{"formula": "tetradymite-type Sb2SeTe2", "case": "biaxial ε∥ = -0.75%, (0001) plane", "xc": "r²SCAN+D3(BJ)", "calculated electronic band gap [eV]": 0.0, "experiment": "unstrained Sb2SeTe2 (R-3m): band gap = 0.34 eV (296 K, optical transmission)"}